Simulation summary

At the LAK level, ytterbium (Fm-3m) shows a volume per atom of 36.8 A^3/atom. When Yb (P63/mmc) is measured, the volume is 41.63 Å³/atom (diffraction). At the r2SCAN+rVV10, corrected for spin-orbit coupling level, barium nickel tantalate (P-3m1) shows an E_form of -3.12 eV atom⁻¹. At the PBE level, α-nickel monosulfide shows a net magnetization of 0.00 μ_B/atom. According to r2SCAN0, Cs4Ge(P2Se6)2 (Pca2_1) has an a-axis length of 14.820 Å, a lattice parameter b of 7.767 Å and a cell length c of 24.930 Å. In the lab, it shows a = 14.327, b = 7.62, c = 24.63 Å (293 K, diffraction, on the paper's own axes). At the AM05 level, beta-manganese(II) sulfide shows a computed min. direct gap of 1.06 eV. According to rev-vdW-DF2, CrS (C2/c) has a Cr spin moment of 2.35 Bohr magnetons. When it is measured, the ordered moment is 3.4 μB (monoclinic, for Cr, neutron diffraction). According to r2SCAN, neodymium scandate (Pnma) has an E_form of -3.79 eV atom⁻¹. According to r2SCAN0, KY(TeO3)2 (Pnma) has an E_form of -2.02 eV atom⁻¹. At the revPBE level, sodium peroxide (P-62m) shows an E_form of -0.95 eV atom⁻¹. Measurements on it find a formation enthalpy of -505 kJ/mol, or -1.31 eV/atom (298 K). According to r2SCAN+rVV10, beta-potassium chromate(VI) has an E_form of -2.18 eV atom⁻¹. In experiments on it, the formation enthalpy is -1382.8 kJ/mol (298 K). According to rVV10, iron(II) sulfate (Pnma) (remark: in its own antiferromagnetic order) has a net magnetization of 0.00 μ_B/atom. At the PBE level, C-type gadolinia shows a volume per atom of 16.0 A^3/atom. In experiments on Gd2O3 (Ia-3), the volume is 15.80 Å³/atom (293 K, diffraction). At the HSE06 level, Sr5Nb4O15 (P-3c1) shows an electronic contribution to the dielectric constant of 4.21. According to MS2, cubic potassium manganese trifluoride has a volume per atom of 14.7 A^3/atom. Measurements on KMnF3 (Pm-3m) find a volume of 14.65 Å³/atom (293 K, diffraction). According to r2SCAN+D3, CsTbCdSe3 (Cmcm) has an a-axis length of 4.256 Å, a lattice parameter b of 15.867 Å and a cell length c of 11.106 Å. In experiments on it, a = 4.261, b = 15.832, c = 11.11 Å (153 K, diffraction, on the paper's own axes). According to r2SCAN+rVV10, tetraberyllium boride (P4/nmm) has a C33 of 326 GPa, a C44 of 183 GPa and a C66 of 117 GPa. According to revTPSS, TiB (Pnma) has a volume per atom of 10.5 A^3/atom. When it is measured, the volume is 10.67 Å³/atom (diffraction). At the PBE0 level, rhombohedral indium monoselenide shows a computed min. direct gap of 2.15 eV. As measured, it has a smallest direct gap of 1.35 eV (rhombohedral). According to MS2, chalcopyrite CdSnAs2 (I-42d) has a longitudinal velocity of sound of 3.88 km s⁻¹, a transverse elastic wave velocity of 2.06 km s⁻¹ and a Θ_D of 222 K. Experimentally, CdSnAs2 (I-42d) has a transverse speed of sound of 2.06 km/s and a Debye temperature of 234 K (from lattice thermal conductivity and specific heat near 4 K). According to OFR2, B1 tantalum monocarbide has a C33 of 744 GPa, a C44 of 178 GPa and a C66 of 178 GPa. As measured, it has a C44 of 153 GPa (B1, single crystal, ultrasonics). At the r2SCANh level, Th3P4-type La3Se4 shows a volume per atom of 26.9 A^3/atom. As measured, it has a volume of 26.45 Å³/atom (diffraction). At the revPBE level, rhombohedral Bi (R-3m) shows a longitudinal velocity of sound of 2.01 km s⁻¹, a transverse elastic wave velocity of 1.06 km s⁻¹ and a Θ_D of 96.7 K. Measurements on Bi (R-3m) find a longitudinal speed of sound of 2186 m/s, or 2.186 km/s, a transverse speed of sound of 1.1 km/s (polycrystal, 293 K) and a Debye temperature of 119 K (low-temperature value). At the optB88-vdW level, Mn2ZnAs2 (P-3m1) shows a Mn spin moment of 3.22 Bohr magnetons. According to PBE+D3, VAu2 (Cmcm) has an E_form of -0.03 eV atom⁻¹. According to r2SCAN+rVV10, corrected for spin-orbit coupling, defect chalcopyrite HgIn2Te4 has an E_form of -0.38 eV atom⁻¹. At the r2SCAN level, KLuW (C2/c) shows an E_form of -2.76 eV atom⁻¹. At the PBEsol level, orthorhombic iridium monosilicide shows a volume per atom of 14.0 A^3/atom. In the lab, IrSi (Pnma) shows a volume of 13.99 Å³/atom (diffraction). According to B3LYP, rock-salt CaO (Fm-3m) (on the r2SCAN structure) has a computed min. direct gap of 6.08 eV. As measured, it has a smallest direct gap of 6.88 eV (NaCl type, single crystal, 2 K, direct gap at X point). At the PBE level, B1 magnesia shows an electronic contribution to the dielectric constant of 3.24. Experimentally, MgO (Fm-3m) has an electronic permittivity of 3 (NaCl type). According to RPBE, vanadium(III) oxide chloride (Pmmn) (remark: it relaxed far from the starting structure) has a net magnetization of 0.67 μ_B/atom. According to LAK, alpha-sodium trioxovanadate(V) has a computed min. direct gap of 3.68 eV. As measured, it has a band gap of 3.1 eV (powder, 295 K, diffuse reflectance). According to optB86b-vdW, cubic perovskite rubidium calcium fluoride has an a-axis length of 4.455 Å. In the lab, it shows a = 4.45 Å (cubic perovskite).